## Ti-Ru compound Ti$_{2}$Ru (space group No. 164)
hybrid DFT (HSE06) results
density of states within about 0.2 eV of the Fermi energy: 0.420 states/eV per atom
spin polarization around the Fermi energy: 20.31 %
largest local spin magnetic moment μ$_{spin}$: 1.427 μB

## MgLa2TiO6 (space group R-3), on the lattice of MgLa2SnO6
SCAN results
calculated band-gap energy: 3.61 eV

## Sr6N2BiAs (space group Fm-3m)
optB88-vdW results
calculated smallest valence-to-conduction band gap at the same k-point: 0.227 eV

## K-In compound KIn$_{6}$ (space group No. 221)
PET-OMAD-S (machine-learned potential) results
heat of formation: 0.23 eV/atom

## Co-Ni-Al compound CoNi$_{5}$Al (space group No. 107)
GAM results
magnetic moment: 0.59 Bohr magnetons per atom

## ordered NiGeTe$_{0.5}$Se$_{0.5}$ (space group No. 4)
PET-OMat-S (machine-learned potential) results
remark: without LO-TO splitting
highest phonon wavenumber at q = 0 (without LO–TO splitting): 253 cm⁻¹

## magnesium cadmium telluride MgCd$_{6}$Te$_{7}$ (space group No. 160)
vdW-DF2 results
calculated smallest valence-to-conduction band gap at the same k-point: 0.658 eV

## titanium zirconium oxide Ti$_{2}$Zr$_{2}$O (space group No. 123)
DFT (PBEsol) results
C$_{33}$: 236.5 GPa
C$_{44}$: 71.72 GPa
Poisson's ratio from the Hill-averaged bulk and shear moduli: 0.295
longitudinal acoustic velocity (polycrystalline average): 6.327 km s⁻¹
aggregate shear-wave velocity V$_{S}$: 3.413 km s⁻¹
Debye temperature Θ$_{D}$ from the average sound velocity: 448.7 K

## calcium cadmium oxide CaCdO$_{2}$ (space group No. 123)
vdW-DF2 results
cell volume per atom: 14.6 Å^3/atom

## SrPb2Te3 (space group P-3m1)
DFT (LDA) results
Debye temperature Θ$_{D}$ from the average sound velocity: 190.8 K

## YNi4B (space group P6/mmm)
DFT (PBEsol) results
density of states within about 0.4 eV of the Fermi energy: 0.579 states/eV per atom

## PbSnBeSe3 (space group I4mm)
DFT (PBEsol) results
density of states within about 0.2 eV of the Fermi energy: 0.103 states/eV per atom

## titanium chromium aluminum carbide TiCr$_{2}$AlC$_{2}$ (space group No. 194), -1% uniaxial strain along [0001]
MACE-MPA-0 (machine-learned potential) results
cell volume per atom: 10.7 Å^3/atom

## D019 WCo$_{3}$ (space group No. 194), +2.4% biaxial strain in the (0001) plane
PET-OMat-S (machine-learned potential) results
E$_{strain}$: 21.27 meV atom⁻¹
average in-plane normal stress (+ tensile, − compressive): 12.08 GPa

## Hf2IrPtCu2Al2 (space group P-4m2)
PET-OMat-S (machine-learned potential) results
remark: without LO-TO splitting
highest phonon wavenumber at q = 0 (without LO–TO splitting): 272 cm⁻¹

## Al$_{3}$As$_{2}$Sb (space group No. 157)
PET-OMat-S+D3(BJ) (machine-learned potential) results
heat of formation: -0.27 eV/atom

## C$_{4}$Cl$_{6}$Ge$_{2}$O$_{4}$Ru (space group No. 14), at 4 GPa
r²SCAN+D3(BJ) results
calculated band-gap energy: 3.46 eV

## Co-Cu compound Co$_{3}$Cu$_{5}$ (space group No. 99)
DFT (r2SCAN) results
magnetic moment: 0.69 Bohr magnetons per atom

## AgCuAl2S4 (space group I-42m), +0.5% biaxial strain in the (001) plane
hybrid DFT (HSE06) results
cell length a: 5.320 Å
lattice constant c: 11.28 Å
density: 3.680 g/cm^3
mean nearest-neighbour distance: 2.317 Å
smallest first-neighbour distance of aluminum: 2.279 Å
longest Al–X distance (X = first-shell neighbor): 2.279 Å

## chalcopyrite CdGeAs$_{2}$
DFT (PBEsol) results
cell volume per atom: 25.1 Å^3/atom

## Sc-Al-Sn compound Sc$_{6}$AlSn (space group No. 123), +3% shear strain between [001] and [100]
r²SCAN+SOC results
density of states within about 0.2 eV of the Fermi energy: 1.690 states/eV per atom
E$_{strain}$: 3.191 meV atom⁻¹
tangential stress: 1.517 GPa

## CaTi2O4 (space group Cmcm)
PET-OMat-S (machine-learned potential) results
cell volume per atom: 10.9 Å^3/atom
experiment: volume 10.87 Å³/atom (diffraction)

## Ti-Fe-Al compound TiFe$_{3}$Al$_{2}$ (space group No. 123), -3.6% biaxial strain in the (001) plane
MN15-L results
remark: doubtful
density of states within about 0.2 eV of the Fermi energy: 0.818 states/eV per atom
spin polarization around the Fermi energy: -66.93 %
largest local spin magnetic moment μ$_{spin}$: 2.506 μB

## Ta-Mo compound Ta$_{7}$Mo (space group No. 139)
r²SCAN+rVV10 results
density of states within about 0.2 eV of the Fermi energy: 1.150 states/eV per atom

## gallium aluminum arsenide Ga$_{4}$Al$_{3}$As$_{7}$ (space group No. 146)
DFT (r2SCAN) results
heat of formation: -0.53 eV/atom

## Cl (space group No. 61), at 6 GPa
r²SCAN+rVV10 results
calculated band-gap energy: 1.81 eV

## Pd3PtTe6 (space group R3m)
MACE-MPA-0 (machine-learned potential) results
Voigt–Reuss–Hill shear modulus: 14.83 GPa
E$_{Hill}$: 39.74 GPa
C$_{11}$: 82.34 GPa
C$_{12}$: 48.90 GPa
C$_{13}$: 26.31 GPa
C$_{33}$: 41.58 GPa

## Au-Cu compound Au$_{3}$Cu (space group No. 221)
EAM (force field) results
incompressibility: 205 GPa

## alpha-PbO (space group P4/nmm), +1% uniaxial strain along [110]
PBE0-1/3 results
calculated smallest valence-to-conduction band gap at the same k-point: 4.514 eV
experiment: unstrained PbO (P4/nmm): smallest direct gap 2.84 eV (300 K, optical absorption)

## lanthanum gold sulfide LaAuS$_{2}$ (space group No. 58)
hybrid DFT (HSE06) results
calculated band-gap energy: 2.44 eV

## AgGaSeSO$_{8}$ (space group No. 12), C2/m order with 100% unlike pairs
DFT (LDA) results
electron effective mass: 0.50 m₀

## Pd2S3 (space group R-3m), at 4.5 GPa
r²SCAN+D3(BJ) results
cell volume per atom: 16.2 Å^3/atom